Formula  Symmetry  System  Theory  Remark  Result  expt.
SiC  P3m1  at 2 gigapascals  GFN1-xTB (tight binding)  doubtful: it relaxed to a cell whose proportions differ from the given one's by over 8%  volume 11.6 Å³/atom  SiC (51-layer polytype, R3m) at ambient pressure: volume = 10.34 Å³/atom (diffraction)
ZnO  F-43m  -  DFT-PBEsol  -  computed band gap 0.62 eV  band gap = 3.27 eV (zinc blende)